compound, space group, system, theory, remark, formation energy [eV atom⁻¹], observed
monoclinic Zn₄SSeTe₂, Cm, -, SevenNet-l3i5 (machine-learned potential), -, -0.59, -
rhombohedral strontium hafnium zirconium oxide (Sr₂HfZrO₆), R3m, -, SevenNet-0 (machine-learned potential), -, -3.31, -
monoclinic scandium aluminum nitride (Sc₃Al₂N₅), C2/m, -, PET-MAD-S 1.6 (machine-learned potential), -, -1.83, -
orthorhombic Ba₂SrHfTi₂O₉, Cmmm, -, PBE, -, -3.14, -
monoclinic hafnium zirconium tantalum selenide (HfZrTaSe₆), Cm, -, PET-OMAD-S (machine-learned potential), doubtful: it includes the strain energy of another functional's geometry, -1.14, -
monoclinic Na₃BN₂, P2₁/c, -, MS2, doubtful: it includes the strain energy of another functional's geometry, -0.54, -
C54 TiSi2, Fddd, -, PBEsol, doubtful: it includes the strain energy of another functional's geometry, -0.67, formation enthalpy -171 kJ/mol (solute-solvent drop calorimetry)
monoclinic Bi₃SbS₆, Cm, -, PET-OMAD-S+D3(BJ) (machine-learned potential), -, -0.43, -
ilmenite-type LiTaO3, R-3, -, PBE, -, -2.69, "LiTaO3 (rhombohedral, R3c): formation enthalpy -1416 kJ/mol, or -2.935 eV/atom (powder, 298 K, oxide melt solution calorimetry with thermochemical cycle)"
rhombohedral indium gallium sulfide (InGaS₃), R3c, -, r2SCAN, -, -0.69, -
In4Al4P4Sb3As, R3m, -, PET-MAD-S 1.6 (machine-learned potential), -, -0.37, -
Nb2Si3C5, Imm2, -, PET-MAD-S 1.6 (machine-learned potential), -, 0.01, -
Ta2TiC3, Immm, -, PBEsol, -, -0.82, -
rhombohedral tin germanide (SnGe), R3̄m, -, PBE, -, 0.03, -
stishovite (SiO₂), -, -, r2SCAN, doubtful: it includes the strain energy of another functional's geometry, -2.80, "formation enthalpy -874.4 kJ/mol (stishovite, 298 K)"
monoclinic AlGaBP₃, Pm, -, PBE, -, -0.29, -
alpha-CdSO₄, Pmn2₁, -, PBE, -, -1.34, "formation enthalpy -933 kJ/mol (orthorhombic, 298 K)"
rhombohedral MnBiFeRuO₆, R3, -, PBEsol, not the ground state, -1.14, -
monoclinic Ga₆P₃Sb₂As, Pm, -, PBEsol, -, -0.25, -
skippenite (Bi2Se2Te), R-3m, "sheet, 1 layer", LDA, -, -0.23, -
Au3In, Pmmn, -, PET-MAD-S 1.6 (machine-learned potential), -, -0.13, -
δ-WN, -, -, PBE, -, -0.08, "formation enthalpy -0.127 eV/atom (δ, WC-type, 298 K)"
LiNbO2, P63/mmc, -, r²SCAN+D3(BJ)-ATM, doubtful: it includes the strain energy of another functional's geometry, -2.64, -
monoclinic In₅Al₃P₇As, Cm, -, PW91, doubtful: it includes the strain energy of another functional's geometry, -0.39, -
WMoS2Te2, Cm, -, PBE+D3(BJ), -, -0.52, -
RuCuAl4, I422, -, vdW-DF-C09, doubtful: it includes the strain energy of another functional's geometry, -0.27, -
tetragonal zirconium tungsten telluride (ZrWTe₈), P422, -, PET-OMat-S (machine-learned potential), -, -0.28, -
trigonal gallium aluminum indium nitride (Ga₃Al₂InN₆), P31m, -, r2SCAN, -, -0.88, -
InAlN2, Pna21, -, PET-MAD-S 1.6 (machine-learned potential), -, -0.87, -
Al2InB3As6, Cm, -, PET-OMat-S (machine-learned potential), -, 0.08, -
monoclinic Cr₅Te₃S₅, Cm, -, SevenNet-l3i5 (machine-learned potential), -, -0.49, -
orthorhombic Cd₃SSe₂, Cmc2₁, -, MACE-MPA-0+D3(BJ) (machine-learned potential), -, -0.61, -